DFT results

Task: estimate the r²SCAN result for Ru2GaGe [P4/mmm].
Answer: shear modulus 88.2 GPa, Young's modulus 235 GPa, Poisson ratio 0.33, density 10.6 g/cm³, hydrostatic bulk modulus 230 GPa and universal anisotropy index 0.35

Q: What does r²SCAN give for CaCo2Ga5 [Immm]?
A: The field gradient Vzz (Ca) is 2.12 ×10²¹ V/m², the field gradient's asymmetry (Ca) is 0.33, the quadrupole coupling size (Ca) is 2.09 MHz, the highest NQR line (Ca) is 0.443 MHz, the field gradient Vzz (Co) is 0.80 ×10²¹ V/m² and the field gradient's asymmetry (Co) is 0.68.

Task: estimate the r2SCAN+rVV10 result for CaInBi [Pnma].
Answer: states at the Fermi level per eV per atom of its element (Ca 3d) 0.14, states at the Fermi level per eV per atom of its element (In 5s) 0.10, states at the Fermi level per eV per atom of its element (In 5p) 0.24, states at the Fermi level per eV per atom of its element (Bi 6s) 0.031 and states at the Fermi level per eV per atom of its element (Bi 6p) 0.16

Task: estimate the r2SCAN+U result for Cu2CoB2O6 [P2_1/c].
Answer: volume 9.9 Å³ per atom
As measured, Cu2CoB2O6 (P21/c) has a volume of 9.90 Å³/atom (diffraction).

Task: estimate the HSE result for K2CdSiO4 [Pca2_1].
Answer: calculated band gap 4.41 eV

Task: estimate the r²SCAN result for ScAg2In4 [P4/mmm].
Answer: reflectance (450 nm) 60 %, reflectance (550 nm) 61 %, reflectance (633 nm) 62 % and reflectance (650 nm) 63 %

Task: estimate the r²SCAN result for Pd9PtCu2 [P4/mmm].
Answer: log moment slope with log volume 7.05 and hydrostatic bulk modulus 186 GPa

Task: estimate the r²SCAN result for Ca2YTcO6 [P2_1/c].
Answer: mean spins with what they induce (Tc) 2 μB

Q: What does r2SCAN+U give for Zn3FeInO6 [R3m]?
A: The bulk modulus is 164 GPa.

Q: What does r2SCAN shifted to the HSE06 gap give for BaCa4Co2N4 [P4/ncc]?
A: The calculated onset above band gap is 0.03 eV, the onset of direct absorption at 10 per μm is 2.36 eV, the direct absorption at 589 nm is 7.8 per μm and the efficiency of an ideal solar cell 0.5 μm thick by direct absorption is 27.1 %.

Task: estimate the r²SCAN result for Au7Al [Fm-3m].
Answer: bulk modulus 153 GPa

Task: estimate the r²SCAN result for Pd3Bi2Se2 [I2_13].
Answer: wavelength (dip in reflectance) 540 nm and reflectance (dip in reflectance) 48 %

Task: estimate the r2SCAN+rVV10 shifted to the HSE06 gap result for C10H10N2O3 [P2_1].
Answer: onset of direct absorption at 1 per μm 4.66 eV, calculated onset above band gap 0.02 eV, onset of direct absorption at 10 per μm 4.68 eV, direct absorption at 589 nm 0.00 per μm and efficiency of an ideal solar cell 0.5 μm thick by direct absorption 0.0 %

Q: What does r²SCAN give for SmScGe [I4/mmm]?
A: The unscreened plasma energy of free electrons is 2.19 eV, the least unscreened plasma energy over polarisations is 1.45 eV, the lowest plasmon is 14.34 eV, the sunlight absorbed by an opaque piece is 54 %, the daylight through a 10 nm film is 28 % and the width of hyperbolic range is 0.00 eV.

Task: estimate the r²SCAN result for MnAlGe [Pnma].
Answer: electrons per atom (filled shells, Mn 3d) 5.8, band centre from the Fermi level (filled shells, Mn 3d) -2.59 eV, electrons per atom (filled shells, Al 3p) 2.2, band centre from the Fermi level (filled shells, Al 3p) -4.84 eV, electrons per atom (filled shells, Ge 4s) 1.4 and band centre from the Fermi level (filled shells, Ge 4s) -8.67 eV

Task: estimate the r²SCAN result for Zr4Rh3Ir [I4/mmm].
Answer: unscreened plasma energy of free electrons 5.83 eV, lowest plasmon 11.55 eV, plasmonic quality −ε1/ε2 at 633 nm 0.33, sunlight absorbed by an opaque piece 39 %, daylight through a 10 nm film 44 % and width of hyperbolic range 0.00 eV

Task: estimate the r²SCAN result for YSc2Mg [P4mm].
Answer: nearest neighbours (Sc–Mg) 3.16 Å, nearest neighbours (Sc–Sc) 3.19 Å and nearest neighbours (Y–Mg) 3.37 Å

Q: What does r2SCAN+U give for Li2V6O15 [C2/m]?
A: The plasma frequency is 1.07 eV, the rms Fermi velocity is 2.02 ×10⁵ m/s, the resistivity times mean free path is 92.1 ×10⁻¹⁶ Ω m², the lowest plasma frequency is 0.16 eV, the highest plasma frequency is 1.83 eV and the resistivity times mean free path along best axis is 32.3 ×10⁻¹⁶ Ω m².

Task: estimate the r2SCAN+rVV10 result for Tl3ErI6 [C2].
Answer: volume 43.9 Å³ per atom

Q: What does r²SCAN give for CaYRhGe2 [C2/m]?
A: The elastic constant (C44) is 55.7 GPa, the elastic constant (C55) is 51.7 GPa, the elastic constant (C66) is 60.1 GPa, the elastic constant (C15) is -6.6 GPa, the elastic constant (C25) is 1.2 GPa and the elastic constant (C35) is 3.7 GPa.

Q: What does r²SCAN give for MgVRhIr [P4mm]?
A: The mean Bader basin volume (Mg) is 5.1 Å³, the mean Bader basin volume (V) is 8.9 Å³, the mean Bader basin volume (Rh) is 20.9 Å³ and the mean Bader basin volume (Ir) is 22.3 Å³.

Task: estimate the r²SCAN result for Mg2In8Ga [P4/mmm].
Answer: formation energy -0.03 eV per atom

Task: estimate the r2SCAN+rVV10 shifted to the HSE06 gap result for C16H12Cl4N2O2 [C2/c].
Answer: refractive index at 589 nm (at 12° from a) 1.62, refractive index at 589 nm (at 36° from c) 2.17 and refractive index at 589 nm (along b) 2.36

Task: estimate the r²SCAN result for Ca4Zn3 [R-3m].
Answer: bulk modulus 29 GPa

Task: estimate the r2SCAN shifted to the HSE06 gap result for AgIn2S3Cl [R-3m].
Answer: refractive index at long wavelengths 2.42, electronic permittivity 5.84, refractive index at 589 nm 2.64, birefringence at long wavelengths 0.127, birefringence at 589 nm 0.260 and onset of direct absorption at 1 per μm 2.18 eV

Task: estimate the r²SCAN result for RbCuTiS3 [P2_1/m].
Answer: electron mass (along b) 0.54 m_e, electron mass (normal to the bc plane) 3.6 m_e and electron mass (along c) 7.8 m_e

Task: estimate the r²SCAN result for TaRuPt2 [P4/mmm].
Answer: volume 15.1 Å³ per atom

Q: What does r²SCAN give for NbMo5 [Cmmm]?
A: The formation energy is -0.06 eV per atom.

Q: What does r²SCAN give for SrHf4(AsO4)6 [R-3]?
A: The bulk modulus is 51 GPa.

Q: What does r²SCAN give for Nb6Mo2Ga [P-3m1]?
A: The bulk modulus is 194 GPa.

Q: What does r²SCAN give for high-temperature Y(BH4)3?
A: The shear modulus is 18.6 GPa, the Young's modulus is 46.6 GPa, the Poisson ratio is 0.25, the density is 1.33 g/cm³, the hydrostatic bulk modulus is 31.7 GPa and the universal anisotropy index is 1.8.

Q: What does r²SCAN give for Pd12PtAu3 [P4/mmm]?
A: The formation energy is -0.04 eV per atom.